HfO2 (space group P42/nmc), -1.5% biaxial strain in the (001) plane
functional: SCAN
average volume per atom: 11 A^3/atom
experimental value: unstrained HfO2 (P21/c): volume = 11.53 Å³/atom (diffraction)

orthorhombic ordered Hf0.5Zr0.25Ti0.25N (space group Cmmm, no. 65), pressurized to 2 GPa
functional: PET-MAD-S 1.6 (machine-learned potential)
average volume per atom: 11 A^3/atom

CuO (space group F-43m)
functional: PBEsol
average volume per atom: 11 A^3/atom
experimental value: CuO (C2/c): volume = 9.85 Å³/atom (diffraction)

orthorhombic TiGeO4 (space group Cmmm, no. 65), (001) in-plane biaxial strain of -1.6%
functional: optB88-vdW
average volume per atom: 10 A^3/atom

orthorhombic VMo3Ge4Si4 (space group Imm2, no. 44), (001) in-plane biaxial strain of +2.4%
functional: SevenNet-0 (machine-learned potential)
average volume per atom: 15 A^3/atom

orthorhombic TiSnO4 (space group Pnc2, no. 30)
functional: rigid-ion Morse (force field)
average volume per atom: 11 A^3/atom

Rb2S3 (space group Cmc21)
functional: PBE
average volume per atom: 32 A^3/atom
experimental value: volume = 30.28 Å³/atom (diffraction)

Fe5NiO8 (space group R-3m), -1.5% biaxial strain in the (10-10) plane
functional: PBE
remark: not the ground state; doubtful
average volume per atom: 10 A^3/atom

monoclinic HfWO5 (space group Pm, no. 6)
functional: PBEsol
average volume per atom: 14 A^3/atom

YSb (space group F-43m)
functional: PBEsol
average volume per atom: 40 A^3/atom
experimental value: YSb (Fm-3m): volume = 29.28 Å³/atom (diffraction)

monoclinic Ge4WSnO8 (space group P2/m, no. 10)
functional: PBEsol
average volume per atom: 14 A^3/atom

trigonal Zr10AlIn6Sn (space group P-31m, no. 162)
functional: TPSS
average volume per atom: 22 A^3/atom

rhombohedral SnPb4STe4 (space group R3m, no. 160)
functional: LDA
average volume per atom: 31 A^3/atom

BN (space group P-6m2), started as WC type
functional: GFN1-xTB (tight binding)
average volume per atom: 6 A^3/atom
experimental value: BN (F-43m): volume = 5.91 Å³/atom (diffraction)

rock-salt ScAs
functional: r2SCAN
average volume per atom: 21 A^3/atom
experimental value: volume = 20.39 Å³/atom (diffraction)

tetragonal ordered Mg0.5Zn0.5O (space group I-42d, no. 122), (100) in-plane biaxial strain of +0.5%
functional: MACE-MPA-0 (machine-learned potential)
average volume per atom: 12 A^3/atom

rhombohedral K4CrPtF12 (space group R-3m, no. 166), (0001) in-plane biaxial strain of +1%
functional: r2SCAN
average volume per atom: 15 A^3/atom

monoclinic ordered Sn0.125Ge0.875 (space group Cm, no. 8), (001) in-plane biaxial strain of -1%
functional: CHGNet 0.3.0 (machine-learned potential)
average volume per atom: 25 A^3/atom

MgSiO3 (space group Pnma)
functional: PET-OMat-S (machine-learned potential)
average volume per atom: 8 A^3/atom
experimental value: volume = 8.14 Å³/atom (298 K, diffraction)

hexagonal HfSiC2 (space group P63mc, no. 186)
functional: PBEsol
average volume per atom: 13 A^3/atom

rhombohedral CoNiSi4 (space group R-3m, no. 166), +3% uniaxial deformation along [0001]
functional: rev-vdW-DF2
average volume per atom: 13 A^3/atom

orthorhombic ordered NbW0.5Mo0.5Te4 (space group Pmm2, no. 25)
functional: rev-vdW-DF2
average volume per atom: 26 A^3/atom

LaCa (space group P4/mmm)
functional: SevenNet-0 (machine-learned potential)
average volume per atom: 40 A^3/atom

rhombohedral ScGa3O6 (space group R3, no. 146)
functional: SevenNet-l3i5 (machine-learned potential)
average volume per atom: 11 A^3/atom